Crystal	Symmetry	System	Theory	Remark	Result	measured
Cu2PbSnTe4	I-4, No. 82	+0.8% (100) biaxial strain	DFT (PBEsol)	-	density of electronic states g(E) within roughly 0.2 eV on either side of the Fermi level 0.463 states/eV per atom; E_strained − E_unstrained 0.263 meV/atom; avg. in-plane stress (+ = tension) 0.178 GPa	-
Ti2Ga	P6_3/mmc, No. 194	P = 7.5 GPa	DFT (PBE)	-	density of electronic states g(E) within roughly 0.2 eV on either side of the Fermi level 1.046 states/eV per atom	-
SbAs7	Pm	-	r2SCAN+rVV10	doubtful	density of electronic states g(E) within roughly 0.2 eV on either side of the Fermi level 0.082 states/eV per atom	-
Ni3Pd	Cmmm, No. 65	P = 4 GPa	DFT (PBE)	doubtful: the average over energy may be far from the value at the Fermi level itself, and can even change the other way	density of electronic states g(E) within roughly 0.2 eV on either side of the Fermi level 1.411 states/eV per atom	-
C40 tantalum disilicide	-	-	DFT-LDA	-	density of electronic states g(E) within roughly 0.2 eV on either side of the Fermi level 0.341 states/eV per atom	-
CeZrNi4	F-43m	-1% biaxial strain in the (001) plane	DFT (PBEsol)	-	density of electronic states g(E) within roughly 0.2 eV on either side of the Fermi level 1.476 states/eV per atom; E_strained − E_unstrained 1.908 meV/atom; avg. in-plane stress (+ = tension) -2.162 GPa	-
TaNbC	P3m1, No. 156	+1.5% (0001) biaxial strain	r2SCAN meta-GGA	-	density of electronic states g(E) within roughly 0.2 eV on either side of the Fermi level 0.269 states/eV per atom	-
manganese disilicide (MnSi2)	I4/mcm, No. 140	-	DFT (PBE)	-	density of electronic states g(E) within roughly 0.2 eV on either side of the Fermi level 0.621 states/eV per atom; Voigt–Reuss–Hill shear modulus 114.9 GPa; Hill-averaged Young's modulus 284.9 GPa; C11 375.3 GPa; C12 90.89 GPa; C13 87.09 GPa	-
TiNbMo2	Imm2, No. 44	-	rev-vdW-DF2	-	density of electronic states g(E) within roughly 0.2 eV on either side of the Fermi level 0.818 states/eV per atom; Fermi-surface average of v_F 4.565 10⁵ m/s	-
VSi3	Pm-3n, No. 223	constrained to the VGe3 lattice	DFT (PBEsol)	-	density of electronic states g(E) within roughly 0.2 eV on either side of the Fermi level 0.546 states/eV per atom; spin polarization near the Fermi level -53.30 %; maximum site-projected spin moment 1.263 Bohr magnetons	-
Hf3C2	P6_3/mmc, No. 194	-	DFT (PBEsol)	-	density of electronic states g(E) within roughly 0.2 eV on either side of the Fermi level 0.244 states/eV per atom	-
NaCl-type erbium monoantimonide	-	+2% (111) biaxial strain	DFT (PBE)	-	density of electronic states g(E) within roughly 0.2 eV on either side of the Fermi level 2.244 states/eV per atom; Fermi-surface average of v_F 1.126 10⁵ m/s; spin polarization near the Fermi level -78.79 %; maximum site-projected spin moment 2.602 Bohr magnetons; E_strained − E_unstrained -107.5 meV/atom; avg. in-plane stress (+ = tension) 1.097 GPa	unstrained ErSb (Fm-3m): ordered moment = 7 μB (powder, for Er, neutron diffraction)